First-principles data

NiCu (P4/nmm), (001) surface, 7.0 Å film by WC => density of states at the Fermi level 1.339 states/eV per atom, spin polarization near the Fermi level -68.76 %, maximum site-projected spin moment 0.423 Bohr magnetons
CdPbPt (F-43m, #216), (110) face, 6.9 Å thick film by PBEsol => γ_surf 0.81 J/m²
Ag2BrCl (R-3m, #166), (11-20) face, 4.1 Å thick film by HSE06@PBE => calculated Eg 4.11 eV
CSi7 (P-43m, #215), P replacing C (PC), substituted fraction x = 1/4 by PBE => substitution energy E_sub -1.51 eV
Hg3S2Se (I-4m2, #119), (100) face, 8.4 Å thick film by PBE => calculated Eg 0.70 eV
hexagonal diamond Sn (P6_3/mmc, #194) by PBEsol => cell volume per atom 34.8 Å³ per atom; vs measured: Sn (I41/amd): volume 27.06 Å³/atom (298 K, diffraction)
Cs2F3H3Pt (Fmm2, #42), (110) face, 6.2 Å thick film by r2SCAN => ionization potential 5.69 eV
Mn2Na14O9 (P-3, #147) by r2SCAN => maximum site-projected spin moment 4.345 Bohr magnetons